First-principles data

[r2SCAN] ZrFe4P2 [P42/mnm], As substituting for P, 1 in 8: average DOS within approximately ±0.4 eV of the Fermi level = 0.684 states/eV per atom, spin polarization near the Fermi level = -18.04 %, total spin magnetic moment of the cell = 30.44 μ_B, largest local magnetic moment (spin contribution) = 2.037 μ_B
[PBEsol] Y₂IrIn [P4/mmm], Cd-on-In substitution, 1 in every 8 substituted: average DOS within approximately ±0.4 eV of the Fermi level = 0.584 states/eV per atom
[HISS+SOC] Ba₄PBiO [I4mm], (100) face, 10.2 Å thick layer (remark: doubtful: it includes the strain energy of another functional's geometry): γ_surf = 0.5 J/m2
[HSE12s] Au₃AgSn₂ [Cmcm], (010) face, 7.6 Å thick layer: average DOS within approximately ±0.2 eV of the Fermi level = 0.337 states/eV per atom
[r2SCAN] CoNi [R3̄m], Cu-on-Co substitution, dopant: Cu, 25%: average DOS within approximately ±0.4 eV of the Fermi level = 0.969 states/eV per atom, spin polarization near the Fermi level = -70.84 %, total spin magnetic moment of the cell = 8.272 μ_B, largest local magnetic moment (spin contribution) = 1.950 μ_B
[PBEsol] Tl₂PtCl₆ [Fm3̄m], (111) face, 11.2 Å thick layer: VBM depth below vacuum = 6.6 eV
[PET-MAD-S 1.6 (machine-learned potential)] Al₂BP₂As [P3m1], (112̄0) face, 7.4 Å thick layer: γ_surf = 0.9 J/m2
[BLYP] Cr4Ga [I4/m] (remark: doubtful: the average over energy may be far from the value at the Fermi level itself, and can even change the other way): average DOS within approximately ±0.4 eV of the Fermi level = 0.734 states/eV per atom
[r2SCAN+rVV10] ScNi4Cu [F-43m], neutral Cu-on-Ni antisite, 24-atom cell, from the pure elements (remark: doubtful: it includes the strain energy of another functional's geometry): formation enthalpy = 0.1 eV
[HSE06] ordered In₀.₅Ga₀.₅N [Pm], Cd-on-Ga substitution (site 2 of 3), 1 in every 6 substituted: calculated largest energy gap near the Fermi level = 0.907 eV, calculated energy gap between occupied and unoccupied states = 0.000 eV; vs lab value: In0.5Ga0.5N (alloy, wurtzite, P63mc): band gap 1.75 eV (film, 295 K, optical absorption)
[r2SCAN] Ag₄Al₃ [I4/mmm], (001) face, 13.9 Å thick layer: mean nearest-neighbor separation = 2.820 Å, film thickness t from the outermost nuclear positions = 12.19 Å, minimum interatomic distance = 2.788 Å
[PBEsol] Ga₂Al₃O₈ [C2/m]: average DOS within approximately ±0.4 eV of the Fermi level = 0.384 states/eV per atom